Within r²SCAN, trigonal Cu2LaMgP2 (P-3m1, trigonal) (remark: without LO-TO splitting) is found to have a highest optical phonon frequency at Γ of 309 cm^-1.
cubic RhPdFeGe (F-43m, cubic) was studied in r²SCAN, where its DOS near EF (about ±0.2 eV) equals 0.770 states/eV per atom, its mean carrier speed at the Fermi energy equals 3.272 10⁵ m/s, its spin polarization near the Fermi level equals -33.75 % and its largest on-site spin moment equals 3.222 μ_B.
ideal beta-cristobalite GeO2 (Fd-3m, cubic) was studied in PBEsol+U, where its average volume per atom equals 20.9 Å³/atom. Experiment gives GeO2 (P42/mnm) a volume of 9.23 Å³/atom (diffraction).
Nb2CN (Imm2) was studied in optB86b-vdW, where its DOS near EF (about ±0.4 eV) equals 0.517 states/eV per atom.
cubic RhAsSe (P213, cubic) (-0.75% biaxial strain parallel to (111)) was studied in r²SCAN, where its average volume per atom equals 17.6 Å³/atom.
trigonal ZnVCaF6 (P312, trigonal) ((0001) in-plane biaxial strain of +3.6%, no out-of-plane cell relaxation) was studied in GGA-PBEsol, where its total magnetic moment per atom equals 0.33 Bohr magnetons per atom.
Within PET-OMat-S+D3(BJ) (machine-learned potential), tetragonal ordered Sn0.75Ge0.25O2 (P-4m2, tetragonal) (+1% biaxial strain parallel to (110)) is found to have an average volume per atom of 13.3 Å³/atom.
orthorhombic InPt2Sc (Cmcm, orthorhombic) was studied in GGA-PBEsol, where its Debye temperature ΘD from the average sound velocity equals 265.9 K.
Within GGA-PBEsol, monoclinic Al2NaS3I (Cm, monoclinic) (-0.75% biaxial strain parallel to (001)) (remark: without LO-TO splitting) is found to have a highest optical phonon frequency at Γ of 483 cm^-1.
Within r²SCAN+D3(BJ)-ATM, rhombohedral LaSrAsS (R3m, rhombohedral) (strained +5.4% in shear between [11-20] and [0001]) (remark: doubtful) is found to have a static k value of 20.2.
rhombohedral ZnNaCl3 (R-3, rhombohedral) was studied in HISS (remark: without LO-TO splitting), where its highest optical phonon frequency at Γ equals 263 cm^-1.
trigonal V2WTaC4 (P3m1, trigonal) was studied in GGA-PBEsol (remark: doubtful), where its phonon-limited basal-plane resistivity at room temperature equals 52.92 micro-ohm cm, its ρc (phonon-limited, 300 K) equals 259.7 micro-ohm cm, its λep equals 1.204 and its average distance an electron travels between collisions at room temperature equals 1.421 nm.
trigonal Cd5MgS2Te4 (P3m1, trigonal) was studied in r²SCAN, where its lowest ω_opt(Γ) (< 0 if imaginary) equals 19.86 cm^-1.
Within r²SCAN, tetragonal ordered Mg0.2Cd0.8Te (I-4m2, tetragonal) (-1% biaxial strain parallel to (001)) is found to have an average volume per atom of 34.7 Å³/atom.
CGeSi4 (Imm2) was studied in GGA-PBEsol, where its DOS near EF (about ±0.2 eV) equals 0.077 states/eV per atom, its modulus of rigidity (Hill average) equals 67.28 GPa, its polycrystalline Young's modulus (Hill) equals 167.6 GPa, its Poisson's ratio νH in the Hill approximation equals 0.246, its hardness (Vickers, empirical estimate) equals 10.16 GPa and its vL (polycrystal) equals 7.808 km s⁻¹.
Within BEEF-vdW, tetragonal CaCs2H2F2 (I4/mmm, tetragonal) (remark: without LO-TO splitting) is found to have a highest optical phonon frequency at Γ of 860 cm^-1.
tetragonal InPt5As (P4/mmm, tetragonal) was studied in HSE (remark: doubtful: it includes the strain energy of another functional's geometry), where its formation energy from the elements equals -0.54 eV/atom.
Within r²SCAN+D3(BJ), monoclinic BiSb3STe5 (Pm, monoclinic) (-1.2% strain applied along the [001] axis) is found to have a lowest ω_opt(Γ) (< 0 if imaginary) of 34.77 cm^-1.
Within Tersoff (force field), Si3Ge7 (R3m) (remark: without LO-TO splitting) is found to have a highest optical phonon frequency at Γ of 495 cm^-1.
Cd6HgSe3Te4 (R3m) was studied in GGA-PBEsol, where its compression modulus equals 45 GPa.
Within GGA-PBEsol, γ-MgH2 (Pbcn) (started as Pbcn) is found to have an average volume per atom of 9.8 Å³/atom. Measurements on MgH2 (P42/mnm) find a volume of 10.27 Å³/atom (diffraction).
Within HSE, monoclinic ordered Cs0.75Rb1.25Se (Pm, monoclinic) is found to have an average volume per atom of 42.4 Å³/atom.
Within GGA-PBEsol, orthorhombic AlGa2InAs4 (Pmm2, orthorhombic) is found to have a calculated band gap of 0.43 eV.
RuCoAl2 (Fm-3m) was studied in MS1, where its DOS near EF (about ±0.2 eV) equals 0.300 states/eV per atom and its mean carrier speed at the Fermi energy equals 7.578 10⁵ m/s.